Calculated properties

PBEsol predicts that lithium actinium iron hydride (LiAcFeH$_6$) (P3m1, trigonal) (remark: without LO-TO splitting) has a highest-frequency Γ mode without LO–TO splitting of 1810 cm^-1.
PBEsol+D3 gives K$_2$SI$_3$Br$_3$ (Fmm2, orthorhombic) a calculated minimum direct band gap of 1.089 eV.
r2SCAN predicts that strontium rhodium bromide (SrRhBr$_6$) (R$\bar{3}$m, rhombohedral) has a calculated E$_g$ of 0.0 eV.
Measurements on unstrained Zr3Au (Pm-3n) find a band gap of 0 eV (a metal, no gap). PBEsol gives A15 Zr$_3$Au (Pm$\bar{3}$n, cubic) (-3% biaxial strain in the (110) plane, other dimensions held) a calculated E$_g$ of 0.0 eV.
PBEsol predicts that SnSiO4 (Cmmm) has an atomic volume of 10 Å³ per atom.
HSE06 predicts that ZnSnBi$_2$ intermetallic (Pmmn, orthorhombic) (+2% uniaxial strain along [001], other dimensions held) has a calculated E$_g$ of 0.0 eV.
PET-MAD-S 1.6 (machine-learned potential) gives Cd$_4$Hg$_3$S$_6$Se (R3m, rhombohedral) a C$_{44}$ of 11.57 GPa, a Poisson's ratio from the Hill-averaged bulk and shear moduli of 0.390, a speed of sound (longitudinal, polycrystalline) of 3.521 km/s, a transverse wave speed c$_T$ in a polycrystalline solid of 1.498 km/s and an elastic Debye temperature θ$_D$ of 169.8 K.
optB86b-vdW gives Zr2Co2Li (Immm) a reflectance at 589 nm of 55.33 %, a refractive index at 589 nm of 3.540, a k at 589 nm of 3.329, a refractive index at 193 nm of 0.695 and a k at 193 nm of 2.165.